Computed values

crystal; space group; system; expt.; theory; remark; result
Al5NiCo4; P4/m, No. 83; ε_biax = -3.6% in the (001) plane, all other strains zero; -; TPSS; -; magnetization M 0.11 μ_B/atom
ordered NaTa0.5Nb0.5O3; R3, No. 146; -; -; PBE0@PBE; -; theoretical band gap 5.25 eV
Ti2ScNaO6; P4/mmm, No. 123; -; -; DFT-PBE; doubtful; average electron effective mass 0.58 m₀
AlScLa2O6; C2/m, No. 12; under biaxial strain of -1.5% in the (100) plane; -; DFT (LDA); doubtful; orientationally averaged effective hole mass (harmonic average) 1.391 m₀
Ru2TiLaO6; R3, No. 146; -; -; DFT-PBE; -; "density of states within about 0.2 eV of the Fermi energy 0.555 states/eV per atom; spin polarisation in the vicinity of the Fermi level -72.28 %; largest atomic spin magnetic moment 0.499 μB"
Fe2Cs4S5; Cm, No. 8; -; -; PET-OMat-S (machine-learned potential); not the ground state; average volume per atom 40.5 Å³/atom
HfSnS4; -; two-dimensional (2D) nanosheet; -; DFT-PBEsol; -; "mean nearest-neighbor separation 2.537 Å; thickness between the outermost atoms 2.922 Å; a 3.609 Å; cell parameter along the b axis 6.336 Å; average distance from the Hf site to its 6 nearest neighbors 2.543 Å"
1T-SnSe2; P-3m1, No. 164; -; smallest direct gap 1.97 eV (CdI2 type, single crystal, 77 K, allowed direct transitions, optical absorption edge); DFT-HSE06; -; theoretical minimum direct energy gap 1.562 eV
ordered In0.75Ga0.25Se; P3m1, No. 156; -; -; HSE06@PBE; -; theoretical band gap 0.95 eV
rhombohedral Al4C3; -; under biaxial strain of +3% in the (0001) plane; -; PET-OMat-S+D3(BJ) (machine-learned potential); -; "elastic strain energy 25.81 meV atom⁻¹; mean in-plane normal stress in the tension-positive convention 11.35 GPa"
InS; -; sheet, +3.2% uniaxial strain in its plane, at right angles to a shortest lattice vector; -; DFT-r2SCAN; -; electron affinity χ 4.56 eV
ZnFe3Na4As4; Pmm2, No. 25; [100] axis strained uniaxially by +0.5%; -; DFT-PBE; -; "density of states within about 0.4 eV of the Fermi energy 0.628 states/eV per atom; spin polarisation in the vicinity of the Fermi level -30.78 %; largest atomic spin magnetic moment 2.563 μB; elastic strain energy 0.153 meV atom⁻¹; tension-positive uniaxial stress 0.253 GPa"
delafossite CoPdO2; R-3m, No. 166; [1-100] axis strained uniaxially by -3%; -; DFT-PBE; -; "average band velocity magnitude at EF 4.454 10⁵ m/s; elastic strain energy 7.473 meV atom⁻¹; tension-positive uniaxial stress -7.574 GPa"
InGaO3; R3c, No. 161; cell parameters taken from ScInO3; unstrained InGaO3 (β-Ga2O3 type, C2/m): band gap 3.3 eV (approximate); DFT-PBE; -; theoretical minimum direct energy gap 1.145 eV
W2Mo5; C2/m; -1% uniaxial strain along [001]; -; DFT-PBEsol; -; "a 9.450 Å; cell parameter along the b axis 4.448 Å; cell parameter along the c axis 5.152 Å; density ρ 13.05 g/cc; mean nearest-neighbor separation 2.695 Å; smallest first-neighbour distance of molybdenum 2.694 Å"
MoVSe5; I4mm, No. 107; -; -; DFT-PBE; -; formation enthalpy -0.06 eV per atom
cubic BaF2; -; -; smallest direct gap 11.0 eV (fluorite, single crystal, Γ15-Γ1 interband transition, above exciton peak, reflection spectra); GW (G0W0 from PBE); -; theoretical minimum direct energy gap 9.580 eV
AuGaSTe; R3m; -; -; PET-OMAD-S (machine-learned potential); -; frequency of the lowest Γ-point optical mode (negative values denote imaginary frequencies) 29.64 1/cm
Tl2TeCl6; Fm-3m, No. 225; [001] axis strained uniaxially by +1%; -; DFT (LDA); doubtful; orientationally averaged effective hole mass (harmonic average) 4.211 m₀
ordered Sn0.125Si0.875; Amm2, No. 38; cell parameters taken from GeSi7; -; DFT-PBEsol; -; density of states within about 0.2 eV of the Fermi energy 0.039 states/eV per atom
HfZr2TiO8; Amm2; -; -; DFT-r2SCAN; -; "a 3.545 Å; cell parameter along the b axis 7.070 Å; cell parameter along the c axis 10.42 Å; density ρ 6.826 g/cc; mean nearest-neighbor separation 2.004 Å"
Al2Ni; Immm, No. 71; -; -; DFT-PBEsol; -; "density of states within about 0.2 eV of the Fermi energy 0.269 states/eV per atom; average band velocity magnitude at EF 7.737 10⁵ m/s"
SnKP; P63mc, No. 186; -; -; GW (G0W0 from PBE); -; theoretical band gap 1.41 eV
Ca2CuO2Cl2; I4/mmm; +2% biaxial strain in the (001) plane; unstrained Ca2CuO2Cl2 (I4/mmm): volume 15.99 Å³/atom (diffraction); PET-OMAD-S (machine-learned potential); -; average volume per atom 15.9 Å³/atom
SnTiSr2O6; I4/m, No. 87; -; -; r2SCANh; -; theoretical minimum direct energy gap 4.678 eV
Ge2PdNiSi4; Pm; -; -; DFT-PBE; -; density of states within about 0.2 eV of the Fermi energy 0.290 states/eV per atom
Li2Mn3GaO8; R-3m; +1.5% shear strain between [11-20] and [0001]; -; DFT-PBEsol; -; "density of states within about 0.4 eV of the Fermi energy 0.247 states/eV per atom; spin polarisation in the vicinity of the Fermi level -95.46 %; largest atomic spin magnetic moment 2.511 μB; elastic strain energy 0.432 meV atom⁻¹; shear stress 0.896 GPa"
GeSi3O8; Immm; -1.5% biaxial strain in the (001) plane; -; HSE06@PBE; -; theoretical band gap 6.19 eV
RhPt; R-3m; +2.4% shear strain between [1-100] and [11-20]; -; DFT-PBEsol; -; "density of states within about 0.2 eV of the Fermi energy 1.674 states/eV per atom; average band velocity magnitude at EF 4.349 10⁵ m/s; elastic strain energy 2.788 meV atom⁻¹; shear stress 2.670 GPa"
SnSi2O6; C222, No. 21; cell parameters taken from GeSi2O6; -; DFT-PBEsol; -; "mean nearest-neighbor separation 1.642 Å; average distance from the Sn site to its 4 nearest neighbors 1.914 Å"
Cr2CdSiO6; P-3m1, No. 164; -; -; DFT (LDA); -; magnetization M 0.45 μ_B/atom
CuY; Pm-3m, No. 221; external pressure of 2 GPa; -; DFT-PBEsol; -; "density of states within about 0.2 eV of the Fermi energy 0.575 states/eV per atom; average band velocity magnitude at EF 5.908 10⁵ m/s; directionally averaged bare plasma frequency 5.311 eV; ⟨ρλ⟩ (orientational average) 10.92 10⁻¹⁶ Ω m²"